Computed values

| formula | symmetry | system | theory | remark | result | experimental value |
|---|---|---|---|---|---|---|
| ZrNb2WN4 | P3m1 | - | r2SCAN+SOC | - | DOS near EF (about ±0.2 eV) 0.381 states/eV per atom | - |
| SrIrGe3 | I4mm | - | r2SCAN | - | DOS near EF (about ±0.2 eV) 0.332 states/eV per atom | - |
| TaSnSe2 | P6_3/mmc | - | r2SCAN+SOC | doubtful | DOS near EF (about ±0.2 eV) 0.384 states/eV per atom | - |
| Nb2WSi2(100) | P4/mbm | thickness t = 9.8 Å | BEEF-vdW | - | DOS near EF (about ±0.2 eV) 0.551 states/eV per atom | - |
| Sc2SbSe | R-3m | (10-10) surface, 10.2 Å film | EV93 | - | DOS near EF (about ±0.2 eV) 0.637 states/eV per atom | - |
| MnRu2Sn | Fm-3m | - | HSE06 | not the ground state | DOS near EF (about ±0.2 eV) 0.706 states/eV per atom; spin polarization near the Fermi level 75.44 %; maximum local spin moment 4.055 Bohr magnetons | ordered moment = 3.4 μB (for Mn, 15 K, neutron powder diffraction) |
| ScZrRuGa(110) | P4mm | thickness t = 6.9 Å | r2SCAN+SOC | - | DOS near EF (about ±0.2 eV) 0.806 states/eV per atom | - |
| CoAg2Cu2 | I4/mmm | - | r2SCAN | - | DOS near EF (about ±0.2 eV) 0.385 states/eV per atom; spin polarization near the Fermi level -26.53 %; maximum local spin moment 1.830 Bohr magnetons | - |
| Ca5RhPd4(101) | P4/mmm | thickness t = 10.3 Å | rev-vdW-DF2 | - | DOS near EF (about ±0.2 eV) 0.423 states/eV per atom | - |
| ScIrGa2 | P21/m | (001) surface, 14.4 Å film | BEEF-vdW | - | DOS near EF (about ±0.2 eV) 0.604 states/eV per atom | - |
| VCoSi | Pnma | (001) surface, 13.5 Å film | BLYP | - | DOS near EF (about ±0.2 eV) 0.942 states/eV per atom | - |
| YScRuAg(110) | P4mm | thickness t = 7.0 Å | r2SCAN | - | DOS near EF (about ±0.2 eV) 0.708 states/eV per atom | - |
| AgAl7(11-20) | R-3m | thickness t = 7.2 Å | LDA | - | DOS near EF (about ±0.2 eV) 0.387 states/eV per atom | - |
| Sc2Ti2Ge2N | I4/mmm | - | HSE06 | - | DOS near EF (about ±0.2 eV) 0.599 states/eV per atom | - |
| iron platinum | C2/m | - | OFR2 | - | DOS near EF (about ±0.2 eV) 0.679 states/eV per atom; mean Fermi velocity ⟨vF⟩ 3.874 10⁵ m/s; spin polarization near the Fermi level -49.49 %; maximum local spin moment 2.954 Bohr magnetons | FePt (P4/mmm): ordered moment = 2.8 μB (for Fe) |
| Mg3AgCu2 | P4/mmm | - | rev-vdW-DF2 | - | DOS near EF (about ±0.2 eV) 0.322 states/eV per atom | - |
| NiCuZnAl(110) | P4mm | thickness t = 8.2 Å | HISS | - | DOS near EF (about ±0.2 eV) 0.278 states/eV per atom | - |
| MgY2Sc | P4/mmm | (110) surface, 7.4 Å film | PBEsol | - | DOS near EF (about ±0.2 eV) 1.960 states/eV per atom | - |
| rhenium trioxide | P6/mmm | - | HSE12s+SOC | - | DOS near EF (about ±0.2 eV) 0.158 states/eV per atom; mean Fermi velocity ⟨vF⟩ 8.487 10⁵ m/s | - |
| Zr2NiP2 | P63/mmc | (10-10) surface, 13.0 Å film | optPBE-vdW | - | DOS near EF (about ±0.2 eV) 0.374 states/eV per atom | - |
| LaPb(001) | I4_1/amd | thickness t = 11.0 Å | HSE12 | - | DOS near EF (about ±0.2 eV) 0.527 states/eV per atom | - |
| D022 TaNi3 | I4/mmm | (100) surface, 3.6 Å film | HSE06 | - | DOS near EF (about ±0.2 eV) 0.781 states/eV per atom | - |
| V5GaAl2(100) | I4/mmm | thickness t = 3.7 Å | PBEsol | - | DOS near EF (about ±0.2 eV) 1.265 states/eV per atom | - |
| MgScIr2Ga2 | P-3m1 | (11-20) surface, 8.7 Å film | HLE17 | doubtful | DOS near EF (about ±0.2 eV) 0.495 states/eV per atom | - |
| Ti4MoBi(100) | C2/m | thickness t = 14.3 Å | r2SCAN | - | DOS near EF (about ±0.2 eV) 0.976 states/eV per atom | - |
| Ag4Cu | - | (001)-cut slab, ~9 Å slab cut parallel to {111} of the cubic parent structure, with Zn occupying the outermost Ag sites | WC | doubtful | DOS near EF (about ±0.2 eV) 0.343 states/eV per atom | - |
| Ba3Au(11-20) | R-3m | thickness t = 9.2 Å | LDA | - | DOS near EF (about ±0.2 eV) 0.960 states/eV per atom | - |
| FeCoSi(010) | Pnma | thickness t = 7.4 Å | PBEsol | - | DOS near EF (about ±0.2 eV) 0.830 states/eV per atom; spin polarization near the Fermi level -29.16 %; maximum local spin moment 2.407 Bohr magnetons | - |
| ZrTa2WC4 | R3m | - | OFR2 | - | DOS near EF (about ±0.2 eV) 0.317 states/eV per atom | - |
| Ir2Rh(001) | Immm | thickness t = 4.0 Å | HISS | - | DOS near EF (about ±0.2 eV) 0.969 states/eV per atom | - |
| NdNi2Ge2 | I4/mmm | - | HSE06 | - | DOS near EF (about ±0.2 eV) 0.760 states/eV per atom; spin polarization near the Fermi level 71.99 %; maximum local spin moment 3.417 Bohr magnetons | - |
| HfAu2Al | P6_3/mmc | - | HSE06 | - | DOS near EF (about ±0.2 eV) 0.346 states/eV per atom | - |